compound	space group	case	functional	remark	result	lab value
ZrSeTe	P3m1	2D sheet, 2-layer	rev-vdW-DF2	-	density of states within about 0.2 eV of the Fermi level 0.257 states/eV per atom	-
VMoN₂	P6₃/mmc	-	DFT (LDA)	-	density of states within about 0.2 eV of the Fermi level 0.432 states/eV per atom	-
Pd₂Ni₅	C2/m	(100) facet, film 12.5 angstroms in thickness	revPBE	-	density of states within about 0.2 eV of the Fermi level 1.594 states/eV per atom; spin polarisation near the Fermi level -78.57 %; largest spin moment on one atom 0.809 μB	-
CoAl₂	-	(001)-oriented slab, ca. 8 Å thick, outermost aluminum exchanged for gallium	DFT-PBEsol	-	density of states within about 0.2 eV of the Fermi level 0.565 states/eV per atom; spin polarisation near the Fermi level 3.03 %; largest spin moment on one atom 0.909 μB	-
ZrCuSi₂	P4/nmm	(100) facet, film 7.4 angstroms in thickness	DFT-PBE	doubtful	density of states within about 0.2 eV of the Fermi level 0.555 states/eV per atom	-
Ni	-	-	DFT-PBEsol	-	density of states within about 0.2 eV of the Fermi level 1.648 states/eV per atom; mean Fermi velocity 2.845 10⁵ m/s; spin polarisation near the Fermi level -79.27 %; largest spin moment on one atom 0.616 μB	ordered moment 0.62 μB (for Ni, neutron scattering)
NiSiAs	F-43m	-	DFT (LDA)	-	density of states within about 0.2 eV of the Fermi level 0.575 states/eV per atom; mean Fermi velocity 5.837 10⁵ m/s	-
TaNbRu2	P4/mmm	(110) surface, 4.3 Å film	DFT-r2SCAN	-	density of states within about 0.2 eV of the Fermi level 0.908 states/eV per atom	-